1. Pu3Cd (space group P4mm): rev-vdW-DF2 net magnetic moment μ 0.00 Bohr magnetons per atom
2. CrFCl2 (space group Immm): rev-vdW-DF2 net magnetic moment μ 0.75 Bohr magnetons per atom
3. MgMn3SeSTe2 (space group Cm): r²SCAN net magnetic moment μ 1.88 Bohr magnetons per atom
4. tetragonal Mn₃P (space group I4̄): PBEsol net magnetic moment μ 0.21 Bohr magnetons per atom
5. tetragonal Pt₄Co₅ (space group I4/mmm): LDA net magnetic moment μ 1.17 Bohr magnetons per atom
6. tetragonal AlSnFe (space group I4mm), fixed FeGaAl cell: HSE06 net magnetic moment μ 0.33 Bohr magnetons per atom
7. cubic CrCl₃ (space group Pm3̄m): LAK (remark: not the ground state) net magnetic moment μ 0.75 Bohr magnetons per atom; vs experiment: CrCl3 (rhombohedral low-temperature phase, R-3): saturation moment per atom = 0.75 μB (in a saturating field, 2 K, magnetization)
8. TiTaO4 (space group I-4m2): r²SCAN net magnetic moment μ 0.14 Bohr magnetons per atom
9. CoPtFe6 (space group P-6m2): PBEsol (remark: not the ground state) net magnetic moment μ 2.20 Bohr magnetons per atom
10. TaCoNiGa (space group P4/nmm): HSE12s net magnetic moment μ 0.40 Bohr magnetons per atom
11. orthorhombic CuPtCo₂ (space group Pmmm): HSE06 net magnetic moment μ 1.10 Bohr magnetons per atom
12. CoMn (space group P3m1), -2.4% biaxial strain in the (10-10) plane: r2SCAN-L net magnetic moment μ 0.73 Bohr magnetons per atom